According to DFT-r2SCAN, Mg₂Zn₃O₅ in C2 has a volume per atom of 12 Å³/atom.
According to DFT-r2SCAN, Ba₂Mg₂Au₂Si₃Ge in C2 has a mean Si–neighbor distance (5 nearest neighbors) of 2.636 Å and a mean Ge–neighbor distance (5 nearest neighbors) of 2.742 Å.
At the DFT-HSE06 level, RbLiPdF₆ in P312 shows a calculated band gap Eg of 4.7 eV.
At the DFT-HSE06 level, iridium substituting for ruthenium (Ir_Ru) in Ru₂NiAg in Cmmm (1 in 18) (remark: doubtful: the cells may differ in a second way, such as a distortion that only some of them made, so their differences needn't come from the stated change) shows a substitution energy of -0.4 eV.
According to DFT (LDA), germanium substituting for phosphorus (Ge_P) in chalcopyrite magnesium silicon diphosphide (1 in 20) (remark: doubtful) has a calculated widest band gap in the vicinity of the Fermi level of 0.632 eV. As measured, undoped MgSiP2 (chalcopyrite, I-42d) has a band gap of 2.34 eV (UV-vis-NIR transmittance).
At the DFT-r2SCAN level, Bi substituting for Sn in TaSnSe2 in P-6m2 (1 in 9) shows a near-Fermi-level density of states (DOS, window half-width ≈ 0.4 eV) of 0.356 states/eV per atom.
At the PET-OMat-S (machine-learned potential) level, Ag₈In(001) in I4/mmm (4.1 Å film) shows a γ_surf of 0.8 J m-2.
At the vdW-DF-C09 level, TaWAs2 in Amm2 shows a near-Fermi-level density of states (DOS, window half-width ≈ 0.4 eV) of 0.569 states/eV per atom.